formula  space group  system  method  remark  highest phonon wavenumber at q = 0 (without LO–TO splitting) [cm-1]  observed
SnCrO2  P63/mmc  -  HISS  without LO-TO splitting  635  -
Al3Cu2  P-3m1  -  r²SCAN  without LO-TO splitting  360  -
AuZn  Pnma  -  MACE-MPA-0 (machine-learned potential)  without LO-TO splitting  169  -
silver zinc phosphate (AgZnPO4)  I-4  -  GGA-PBEsol  without LO-TO splitting  972  -
K2Li4AsSb  Pmm2  -  HISS  without LO-TO splitting  442  -
titanium(II) telluride (TiTe)  I41md  on the lattice of HfTe  SOGGA11  without LO-TO splitting  202  -
La2Cd2Sb2N  I4/mmm  -  GGA-PBEsol  without LO-TO splitting  437  -
Lu2BaO4  Fd-3m  -  r²SCAN  without LO-TO splitting  593  -
BaAgAu2Zn  I-4m2  -  GGA-PBEsol  without LO-TO splitting  137  -
Ni2NbSi2  I4/mmm  on the lattice of ZrNi2Si2  HSE06  without LO-TO splitting  507  -
BiSrBaSbO6  R3  -  PET-OMat-S (machine-learned potential)  without LO-TO splitting  639  -
TlRb2CsCl6  R3  -  r²SCAN  without LO-TO splitting  247  -
dimagnesium tricarbide (Mg2C3)  Pnnm  -3.6% biaxial strain in the (001) plane, other dimensions held  GGA-PBEsol  without LO-TO splitting  1808  -
Ta2Pb  I4/mmm  -  LDA  without LO-TO splitting  166  -
Ga2SeTe2  Cc  -1.5% biaxial strain in the (010) plane, other dimensions held  GGA-PBEsol  without LO-TO splitting  269  -
Ti2NbBi  P4/mmm  -  HSE06  without LO-TO splitting  257  -
MoHf2C3  P-3m1  -  PET-OMat-S (machine-learned potential)  without LO-TO splitting  645  -
Nb3MoSi2Ge2  Pmm2  -  GGA-PBEsol  without LO-TO splitting  393  -
AgSbO2  C2/c  on the lattice of NaSbO2  r2SCAN+D4  without LO-TO splitting  599  -
CrTiSiC3  P3m1  on the lattice of WTiSiC3  r²SCAN  without LO-TO splitting  716  -
Pb5SSe3Te  I4mm  -  PET-OMat-S (machine-learned potential)  without LO-TO splitting  188  -
GaB3N3As  P3m1  -  GGA-PBEsol  without LO-TO splitting  1080  -
HfCu2MgTe4  I-42m  -2% biaxial strain in the (001) plane  r²SCAN  without LO-TO splitting  256  -
Sr2OPo  P4/nmm  -  HSE06  without LO-TO splitting  381  -
Cs5H3F2  C2/m  -  PET-MAD-S 1.6 (machine-learned potential)  without LO-TO splitting  664  -
ZnCu2Y2  Immm  -  GGA-PBEsol  without LO-TO splitting  191  -
PtRuCaSi2  I-4m2  -  HSE12  without LO-TO splitting  437  -
silicon monophosphide (SiP)  R-3m  -  PBEsol+D3(BJ)  without LO-TO splitting  554  SiP (Cmc21): highest zone-centre phonon = 554 cm⁻¹ (polarised Raman)
BiO2  C2/c  -2.4% uniaxial strain along [100], other dimensions held  PET-OMat-S (machine-learned potential)  without LO-TO splitting  647  -
Sr2PdCu  R3m  -3% biaxial strain in the (11-20) plane, other dimensions held  r²SCAN  without LO-TO splitting  212  -
WGe  P213  -4.5% uniaxial strain along [111], other dimensions held  GGA-PBEsol  without LO-TO splitting  332  -
VMoN2  P312  -  GGA-PBEsol  without LO-TO splitting  657  -